Calculated properties

crystal  symmetry  case  measured  method  result
SrCa₅Mg₄  #123  Na(Ca) defect (site 2 of 3), 1 in every 20 substituted  -  r2SCAN meta-GGA  DOS near EF (about ±0.4 eV) 0.879 states/eV per atom
barium trisulfide (BaS₃)  #41  (100) slab, 6.8 Å thick  BaS3 (P-421m): band gap 2.6 eV (film, 295 K, optical transmission)  DFT-LDA  computed bandgap 1.06 eV